DFT results

compound  symmetry  system  lab value  functional  result
VCu$_{3}$Se$_{4}$  P$\bar{4}$3m  As$_{\mathrm{Se}}$, x_As = 6.25%  -  DFT-r2SCAN  a-axis length 5.586 Å; average distance from the impurity site to the 4 nearest atoms 2.365 Å; volume change per atom 0.025 %
Ru$_{2}$TaTi  P4/mmm  -  -  DFT-r2SCAN  a-axis length 3.104 Å; unit cell dimension c 6.261 Å
ordered Hf$_{0.25}$Zr$_{0.5}$Ti$_{0.25}$O$_{2}$  I$\bar{4}$  Y$_{\mathrm{Zr}}$ (4-fold site), sublattice concentration 1/8  -  DFT-PBEsol  a-axis length 5.036 Å; unit cell dimension c 10.37 Å; average distance from the impurity site to the 4 nearest atoms 2.217 Å; volume change per atom 1.072 %
WTaSe$_{4}$  P$\bar{6}$m2  -  -  rev-vdW-DF2  a-axis length 3.376 Å; unit cell dimension c 12.99 Å
LiF  I4/mmm  Hg substituting for Li, under +0.5% of biaxial strain in the (001) plane, 1 in 16  -  DFT-PBE  a-axis length 2.885 Å; unit cell dimension c 4.656 Å; average distance from the impurity site to the 6 nearest atoms 2.534 Å; volume change per atom 14.88 %
rutile MnF2  P42/mnm  O substituting for F, 1 in 16  -  DFT-PBEsol  a-axis length 4.820 Å; unit cell dimension c 3.238 Å; average distance from the impurity site to the 3 nearest atoms 1.911 Å; volume change per atom -2.491 %
ordered Sc$_{0.8}$In$_{0.2}$N  R$\bar{3}$m  Si$_{\mathrm{N}}$ (site 1 of 3), x_Si = 6.67%  -  DFT-PBEsol  a-axis length 3.245 Å; unit cell dimension c 39.37 Å; average distance from the impurity site to the 6 nearest atoms 2.481 Å; volume change per atom 4.377 %
ordered Ge$_{0.5}$Si$_{0.5}$O$_{2}$  P$\bar{4}$2$_{1}$m  -  -  DFT-PBEsol  a-axis length 4.319 Å; unit cell dimension c 5.596 Å
Mg2SnPCl3  P4/mmm  Al substituting for Sn, 1 in 4  -  DFT-PBE  a-axis length 5.416 Å; unit cell dimension c 5.446 Å; average distance from the impurity site to the 6 nearest atoms 2.550 Å; volume change per atom -3.779 %
MoHfC  P3m1  -  -  DFT-PBE  a-axis length 3.134 Å; unit cell dimension c 5.005 Å; calculated density 11.17 g/cm^3; average distance from each atom to its closest neighbor 2.187 Å; closest atom–atom distance 2.152 Å
Co$_{2}$ZnS$_{4}$  I4$_{1}$/amd  -  -  DFT-PBEsol  a-axis length 6.707 Å; unit cell dimension c 9.488 Å
Ge$_{2}$SbGaTe$_{5}$  P3m1  Hg$_{\mathrm{Sb}}$, sublattice concentration 1/4  -  rev-vdW-DF2  a-axis length 4.191 Å; unit cell dimension c 16.66 Å; average distance from the impurity site to the 6 nearest atoms 3.098 Å; volume change per atom -0.816 %
MoTaN$_{2}$  P$\bar{3}$m1  -  -  DFT-r2SCAN  a-axis length 2.886 Å; unit cell dimension c 5.774 Å
lautite (CuAsS)  Pnma  -  a = 11.347, b = 3.753, c = 5.453 Å (298 K, diffraction, on the paper's own axes)  DFT-PBE  a-axis length 11.43 Å; unit-cell parameter b 3.830 Å; unit cell dimension c 5.474 Å
ZnAgMg$_{2}$  Fm$\bar{3}$m  Cu$_{\mathrm{Ag}}$, sublattice concentration 1/8  -  DFT-PBE  a-axis length 6.617 Å; average distance from the impurity site to the 8 nearest atoms 2.808 Å; volume change per atom -1.064 %
α-MoSi$_{2}$  I4/mmm  -  a = 3.203, c = 7.855 Å (MoSi2 type)  DFT-PBEsol  a-axis length 3.192 Å; unit cell dimension c 7.824 Å
ordered HfTe$_{1.5}$S$_{1.5}$  -  Se$_{\mathrm{Te}}$ (site 3 of 3) in a sheet, +1% in-plane biaxial strain, 1 in 12 substituted  -  DFT-PBEsol  a-axis length 3.713 Å; unit-cell parameter b 5.962 Å; z$_{max}$ − z$_{min}$ of the atomic positions 6.390 Å; average distance from the impurity site to the 4 nearest atoms 2.827 Å; ΔA$_{atom}$/A$_{atom}$ 0.000 %
TaC  P6$_{3}$/mmc  -  -  DFT-PBE  a-axis length 3.710 Å; unit cell dimension c 4.418 Å
Al$_{2}$NP  P3m1  -2% biaxial strain in the (0001) plane, indexed on the ordered cell  -  DFT-PBEsol  a-axis length 3.390 Å; unit cell dimension c 5.840 Å
PbAu$_{2}$P$_{2}$  Cmcm  Al$_{\mathrm{Pb}}$, x_Al = 25%  -  DFT-PBE  a-axis length 3.277 Å; unit-cell parameter b 11.46 Å; unit cell dimension c 11.38 Å; average distance from the impurity site to the 9 nearest atoms 3.154 Å; volume change per atom -1.396 %
Li5GaN2Te  P4/mmm  Sb substituting for Te, 1 in 4  -  DFT-PBEsol  a-axis length 4.304 Å; unit cell dimension c 7.452 Å; average distance from the impurity site to the 12 nearest atoms 2.873 Å; volume change per atom -0.630 %
fluorite-type Ga$_{2}$Au  -  -  a = 6.095 Å (cubic)  DFT-PBE  a-axis length 6.209 Å; calculated density 9.334 g/cm^3; average distance from each atom to its closest neighbor 2.689 Å; closest atom–atom distance 2.689 Å
ordered In$_{0.5}$Al$_{0.5}$N  Cm  -  -  DFT-PBE  a-axis length 12.23 Å; unit-cell parameter b 3.334 Å; unit cell dimension c 5.827 Å; calculated density 5.362 g/cm^3; average distance from each atom to its closest neighbor 1.974 Å; mean nearest-neighbour (NN) distance of indium for a coordination number of 4 2.154 Å
zinc-blende AlAs  F$\bar{4}$3m  -  a = 5.66 Å (cubic, single crystal, 300 K), density = 3.76 g/cm³ (zincblende)  DFT-PBEsol  a-axis length 5.685 Å; calculated density 3.684 g/cm^3; average distance from each atom to its closest neighbor 2.462 Å; closest atom–atom distance 2.462 Å